DFT results

[r²SCAN] Sr2ThSi4O12 in P4/nbm, (310) surface (remark: may be polar): surface energy = 1.42 J/m2
[r²SCAN+U] triclinic Fe2MoO12W2 in P-1, no. 2: mass density = 4.35 g/cc, decomposition energy ΔE_d (compound minus competing phases) = 29 meV/atom
[r²SCAN+rVV10] K28H26O in Cm, neutral K vacancy (remark: unsure): M_tot(with vacancy) − M_tot(pristine) = 0.00 μB
[HSE06] tetragonal C5GeSi4 in I-4, no. 82: computed minimum direct band gap = 2.93 eV, computed electronic band gap E_g with SOC included = 2.31 eV
[r²SCAN with independent particles and HSE06's gap, where absorption reaches 1 per μm] orthorhombic silver metaantimonate in Pmma, no. 51, gap: HSE06, wavelength: 589, thickness: 500 (remark: by direct transitions alone, 0.44 eV above the indirect gap): optical absorption edge taken at α = 1 μm⁻¹ = 2.01 eV
[r²SCAN] hexagonal Bi2MnY in P63/mmc, no. 194: magnetic moment per atom = 0.97 μB per atom
[r²SCAN] tetragonal HfN5Sc4 in I4/m, no. 87: mass density = 6.26 g/cc, decomposition energy ΔE_d (compound minus competing phases) = -1 meV/atom, E_coh = 6.84 eV per atom, DOS at the Fermi level = 0.14 per eV per atom
[r²SCAN+rVV10] orthorhombic BaCGe in Immm, no. 71: G-modulus = 34 GPa, elastic modulus (E) = 84 GPa
[r²SCAN] orthorhombic Ba5O10Ta2 in Ama2, no. 40: formation enthalpy = -3.17 eV per atom
[r²SCAN+U+rVV10] monoclinic BiCaMn6NaO16Pb in Pm, no. 6: G-modulus = 51 GPa, elastic modulus (E) = 132 GPa
[r²SCAN] tetragonal Al2CaPt2 in I4/mmm, no. 139: atomic volume = 18.7 Å³/atom
[r²SCAN] cubic Cu4In8LiRh3 in Pm-3m, no. 221: bulk modulus K = 118 GPa
[r²SCAN] rhombohedral CaSb2U in R-3m, no. 166: mass density = 6.76 g/cc, decomposition energy ΔE_d (compound minus competing phases) = -9 meV/atom, E_coh = 4.09 eV per atom
[r²SCAN] Sc6InSe2S7 in C2/m: Wulff area ratio A_{hkl}/A_total for the dominant form = 77 %, ECS flatness = 7.19, elongation ratio of the Wulff shape = 1.01, formation energy of a 5 nm nanoparticle = -1.876 eV per atom
[HSE06] lautite (AsCuS) in Pnma, no. 62: atomic volume = 19.6 Å³/atom; vs expt.: volume = 19.35 Å³/atom (298 K, diffraction)
[r²SCAN+U+rVV10] trigonal cupric nitrate in P-3, no. 147: mass density = 2.09 g/cc, decomposition energy ΔE_d (compound minus competing phases) = 53 meV/atom
[HSE06] Bi5Ru2O12 in C2/m: computed minimum direct band gap = 1.61 eV
[r²SCAN] triclinic CuO42P12Si5 in P-1, no. 2: atomic volume = 11.5 Å³/atom
[r²SCAN] tetragonal Ni2Pt10TiZn3 in P4/mmm, no. 123: mass density = 16.84 g/cc, decomposition energy ΔE_d (compound minus competing phases) = 19 meV/atom, E_coh = 5.22 eV per atom, DOS at the Fermi level = 0.64 per eV per atom
[r²SCAN] trigonal barium zinc oxide in P3121, no. 152, (02-21)-oriented surface: surface energy = 0.91 J/m2
[r²SCAN] tetragonal KN2Te2U2 in I4/mmm, no. 139: maximum on-site magnetic moment = 1.39 μB, net magnetization = 0.21 T, magnitude of the spin polarisation P at the Fermi energy = 100 %, lowest energy among non-FM spin configurations, referenced to FM = 6 meV per magnetic atom
[r²SCAN] orthorhombic Fe4Ge2Si2Zr3 in Immm, no. 71: mass density = 6.96 g/cc, decomposition energy ΔE_d (compound minus competing phases) = 10 meV/atom, E_coh = 5.38 eV per atom, DOS at the Fermi level = 0.51 per eV per atom
[r²SCAN+rVV10] Ag3GeTe4 in I-42m: atomic volume = 30.5 Å³/atom
[r²SCAN+rVV10] orthorhombic Al5As4LiSe2 in Pmc21, no. 26: formation enthalpy = -0.81 eV per atom